Simulation summary

crystal, symmetry, case, expt., method, remark, result
Ga8P4As3Sb, P3m1, +1% uniaxial strain parallel to [11-20], -, PET-OMAD-S (machine-learned potential), -, volume 22.1 Å³ per atom
Cu6SnO8, Fm-3m, P = 1.5 GPa, -, BLYP, -, density of states within about 0.4 eV of the Fermi level 0.443 states/eV per atom
LaInS2, R-3m, P = 1.5 GPa, -, r2SCANh, -, calculated smallest direct gap 2.654 eV
ScSCl, R3m, -, -, GLLB-SC, -, calculated band gap 4.81 eV
Mn6ZnSn, P-6m2, -, -, PET-OMat-S (machine-learned potential), not the ground state, volume 13.2 Å³ per atom
Zr2Ag, Cmmm, fixed Ti2Ag cell, -, PBEsol, -, mean distance to the nearest neighbour 2.778 Å; mean distance from the Zr site to its 12 nearest neighbours 2.862 Å
Co2WSi3, P-4m2, -0.8% biaxial strain in the (001) plane, -, PBEsol, doubtful: the gap is so narrow that the bands may be crossed or inverted, calculated smallest direct gap 0.465 eV
CaMg3La2Ni4, C222, fixed CaMg3La2Pt4 cell, -, PBEsol, -, density of states within about 0.2 eV of the Fermi level 0.670 states/eV per atom
Ag2Sb2MnSe6, C2/m, fixed Ag2Sb2MnS6 cell, -, HSE06, -, density of states within about 0.4 eV of the Fermi level 0.233 states/eV per atom; spin polarisation near the Fermi level 20.48 %; largest spin moment on one atom 4.456 μB
V2InN, P63/mmc, -, -, PBEsol, -, lowest optical phonon at the zone centre (negative if imaginary) 68.52 cm⁻¹
Ga2YB2N5, R3m, -, -, TM, -, hole mass (harmonic mean over directions) 0.586 m_e
Ti5Co4Al, P4/mmm, "biaxial ε∥ = -2%, (110) plane", -, PBEsol, -, volume 13.1 Å³ per atom
orthorhombic inverse perovskite Sr3SiO, -, "+6.75% shear, axes [010] and [001]", "Sr3SiO (Pnma): optical gap = 0.84 eV (from a Tauc plot for a direct gap, at room temperature, by diffuse reflectance, on a pressed powder)", TASK, -, calculated band gap 1.12 eV
Ir3CuZn4, Fmmm, -, -, SevenNet-0 (machine-learned potential), -, volume 13.9 Å³ per atom
TaNb9, P4/mmm, "biaxial ε∥ = +2%, (001) plane", -, GFN1-xTB (tight binding), -, "energy relative to the unstrained cell 7.355 meV/atom; mean in-plane stress, positive in tension 2.793 GPa"
HfZrNi2Au, Cmmm, "biaxial ε∥ = -1%, (001) plane", -, PBEsol, -, "energy relative to the unstrained cell 2.680 meV/atom; mean in-plane stress, positive in tension -2.441 GPa"
V3WC4, P4/mmm, -, -, LDA, -, density of states within about 0.2 eV of the Fermi level 0.543 states/eV per atom
orthorhombic-I HfO2, Pbca, +2% uniaxial strain along [100], -, PBEsol, -, "energy relative to the unstrained cell 4.370 meV/atom; uniaxial stress, positive in tension 6.715 GPa"
wurtzite ZnS, P63mc, -, -, r²SCAN, -, lowest optical phonon at the zone centre (negative if imaginary) 71.76 cm⁻¹
Al7P4Sb3, R3, -, -, mBJ, -, calculated band gap 1.92 eV
PdCu4, P42/m, -, -, WC, -, density of states within about 0.4 eV of the Fermi level 0.325 states/eV per atom
LaGe3, P63/mmc, -, -, PBEsol, doubtful, density of states within about 0.2 eV of the Fermi level 0.369 states/eV per atom
C6H4F4Br2N2, P-1, fixed C6H4F4I2N2 cell, -, HSE06+BSE, -, binding energy of the lowest direct exciton 3.347 eV; energy of the lowest bright exciton 3.759 eV
Pb3HfMn2O9, P-3m1, -, -, HSE06, -, volume 12.0 Å³ per atom
SnBi4S7, Cm, -1.5% uniaxial strain parallel to [100], -, B3PW91, -, calculated smallest direct gap 1.326 eV
C4H4N6Te5, P21/c, -, -, HSE06+D3, -, density 3.435 g/cm³; mean distance to the nearest neighbour 1.517 Å; lattice constant a 9.366 Å; lattice constant b 15.85 Å; lattice constant c 11.82 Å; β of the conventional cell 121.4 °
AuPO2, Pm, -, -, r2SCAN+D3(BJ), -, volume 14.9 Å³ per atom
C6H11NO2, P-1, +1.5% uniaxial strain parallel to [010], -, HSE06+D3(BJ), doubtful: a label or description may not fit the structure that was computed, calculated smallest direct gap 6.604 eV; hole mass (harmonic mean over directions) 3.653 m_e
CuAlS2, Pmn21, -, "CuAlS2 (chalcopyrite, I-42d): band gap = 3.5 eV", HSE06, -, calculated smallest direct gap 1.387 eV
Hf4ZrS6Se4, P3m1, P = 0.5 GPa, -, B1WC, -, calculated smallest direct gap 2.128 eV
WRe2S6, P-6m2, -, -, BEEF-vdW, -, calculated band gap 0.00 eV
MgLuCu2, Cmcm, -, -, HSE06, -, calculated band gap 0.00 eV